According to HSE06, a 2D form of AgGaSSe (remark: doubtful: this k-mesh is coarse for a metal) has a work function of 5.7 eV. According to r2SCAN, PdNi (Pmmn) has a magnetic moment of 0.6 μB/atom. At the PET-OMAD-S (machine-learned potential) level, MgO (Pm-3n) (-3% biaxial strain in the (001) plane, other dimensions held) shows an energy relative to the unstrained cell of 20.59 meV/atom and a mean in-plane stress, positive in tension of -8.015 GPa. At the PET-OMat-S (machine-learned potential) level, LaPd2P2 (I4/mmm) shows a volume of 18 Å³/atom. According to LDA, TaOs2Al (Fm-3m) (on the lattice of VOs2Al) has a lowest optical phonon at the zone centre (negative if imaginary) of 204.3 cm⁻¹. At the PBEsol level, BaSnO3 (R-3c) shows a volume of 14 Å³/atom. Experimentally, BaSnO3 (Pm-3m) has a volume of 13.87 Å³/atom (diffraction). According to PET-OMat-S (machine-learned potential), PbCdSSe (P63mc) (-2.25% uniaxial strain along [0001]) has an energy relative to the unstrained cell of 2.715 meV/atom and a uniaxial stress, positive in tension of -1.308 GPa. According to PBE, Ba2LaNbO6 (C2/m) (-1.5% uniaxial strain along [001]) has a lattice constant a of 10.57 Å, a lattice constant b of 6.179 Å, a lattice constant c of 6.110 Å, a density of 6.089 g/cm³, a mean distance to the nearest neighbour of 2.188 Å and a shortest distance from Ba to its first shell of neighbours of 2.689 Å. At the r2SCAN level, Nb3P (I-42m) (at 5 GPa) shows a volume of 16 Å³/atom. At the PBEsol level, Ag5CuSn2 (Pm) (+1% uniaxial strain along [001]) shows a volume of 18 Å³/atom. At the SevenNet-0 (machine-learned potential) level, rutile FeF2 (P4_2/mnm) (+0.5% uniaxial strain along [001]) shows a lowest optical phonon at the zone centre (negative if imaginary) of 80.51 cm⁻¹. At the rev-vdW-DF2 level, NiPSe3 (R3) (+1.5% biaxial strain in the (0001) plane, other dimensions held) shows a calculated smallest direct gap of 0.280 eV. In the lab, unstrained NiPSe3 (C2/m) shows an optical gap of 1.2 eV. According to GFN1-xTB (tight binding), AlB3N4 (Imm2) (at 2 GPa) has an electron effective mass of 0.84 m_e. At the PBEsol level, beta-MnO2 (P4_2/mnm) (+6.75% shear strain between [100] and [001]) shows a calculated band gap of 0.0 eV. Measurements on unstrained MnO2 (β, P42/mnm) find a band gap of 0.26 eV. At the PET-OMat-S (machine-learned potential) level, ScCu2AlO4 (C2/m) (+4.5% shear strain between [010] and [100]) shows an energy relative to the unstrained cell of 2.075 meV/atom and a shear stress of 1.378 GPa. At the Stillinger-Weber (force field) level, Cd4HgTe5 (R3m) shows an elastic constant C44 of 16.98 GPa. At the PBEsol0 level, BiSbS3 (P2_1/m) shows a calculated band gap of 1.5 eV. According to r2SCAN+D3(BJ), H4ScNF4 (I4/mcm) (remark: doubtful) has a volume of 10 Å³/atom. In experiments on H4ScNF4 (Pnma), the volume is 10.73 Å³/atom (93 K, diffraction). At the HSE06@PBE level, MgZn2S3 (P3m1) (at 2 GPa) shows a calculated band gap of 3.5 eV. According to PBE, ZnHfP2 (R3m) (at 2 GPa) has a lowest optical phonon at the zone centre (negative if imaginary) of 42.90 cm⁻¹. According to PBEsol, ZrPdNi2Si4 (Pm) has a volume of 14 Å³/atom. According to r2SCAN, CsCl-type LiHg (Pm-3m) has a density of states within about 0.2 eV of the Fermi level of 0.292 states/eV per atom and a mean Fermi velocity of 12.22 10⁵ m/s. At the PBEsol level, ZnBiF6 (R-3) (+2.4% uniaxial strain along [0001]) shows a lattice constant a of 5.504 Å, a lattice constant c of 14.69 Å, a density of 5.019 g/cm³, a mean distance to the nearest neighbour of 2.016 Å, a shortest distance from F to its first shell of neighbours of 1.996 Å and a longest distance from F to its first shell of neighbours of 2.153 Å. According to LDA, Zn2Ta2O7 (Fd-3m) has a hole mass (harmonic mean over directions) of 1.208 m_e.